Calculated properties

r2SCAN+rVV10 run on Mo2W8V2O35 in P-1, triclinic finished: E_f = -2.29 eV per atom
DFT-HSE06 run on Mg2BaO3 in Immm, orthorhombic finished: computed smallest direct band-gap energy Eg,dir = 4.93 eV
r2SCAN+U run on Ni3PbO4 in P4/nmm, tetragonal finished: net magnetic moment μ = 0.00 μB/atom
DFT-HSE06 run on Sr3Tl2O4 in P-3m1, trigonal finished: computed smallest direct band-gap energy Eg,dir = 2.85 eV, computed band gap including spin-orbit coupling = 2.72 eV
DFT-r2SCAN run on PdRe3Ti4(113) surface in P4/mmm, tetragonal finished: vacuum work function = 4.23 eV
DFT-r2SCAN run on GaAlB2O6 in R-3, rhombohedral, neutral vacancy on the oxygen sublattice, O-rich finished: ΔEf = 6.59 eV
r2SCAN+rVV10 run on CH2BPS in P3m1, trigonal finished: atomic volume = 12.0 Å3/atom
r2SCAN+rVV10 run on LaKTe2 in R-3m, rhombohedral finished: atomic volume = 38.4 Å3/atom; vs measured: volume 38.36 Å³/atom (diffraction)